Within LDA, Al$_2$InTe$_3$ in C2/m is found to have a hole mass (harmonic mean over directions) of 0.428 m_e.

Within mBEEF, CuInSiO4 in Imma is found to have a calculated band gap of 0.60 eV.

Within GGA-PBEsol, AgCNS in C2/c is found to have a lattice constant a of 9.181 Å, a lattice constant b of 7.817 Å, a lattice constant c of 7.799 Å, a density of 3.971 g/cm³, a mean distance to the nearest neighbour of 1.524 Å and a β of the conventional cell of 97.37 °. Experimentally, it has a = 8.774, b = 7.972, c = 8.182 Å (X-ray diffraction, on the paper's own axes) and a density of 3.746 g/cm³.

Cr$_2$SrF$_6$ in P$\bar{3}$1m was studied in PET-OMat-S (machine-learned potential), where its volume equals 15.8 Å³/atom.

Zn$_4$Au$_5$Ag in C2/m was studied in HSE06, where its energy of formation equals -0.19 eV/atom.

TlScGeF$_6$ in P312 was studied in GLLB-SC, where its hole mass (harmonic mean over directions) equals 1.856 m_e.

Within r²SCAN, Ti$_3$C$_2$N in I4/mmm is found to have a phonon-limited resistivity at 300 K of 14.5 μΩ cm.

Within HSE06, ZnMg$_7$Si$_4$ in P$\bar{4}$3m is found to have a lowest optical phonon at the zone centre (negative if imaginary) of 100.9 cm⁻¹.

Within GGA-PBEsol, In$_6$PSb$_5$ in P3m1 is found to have a calculated band gap of 0.00 eV.

Within r²SCAN, GaZn$_2$Rh$_6$Hf$_3$ in Immm (P = 15 GPa) is found to have a longest distance from Zn to its first shell of neighbours of 2.649 Å and a change in volume of -6.211 %.

Ag2CuPSe4 in I-4 was studied in r²SCAN, where its mean electron mass equals 0.10 m_e.

Within r²SCAN, FeB-type HfSi is found to have a volume of 16.9 Å³/atom. Measurements on it find a volume of 16.97 Å³/atom (diffraction).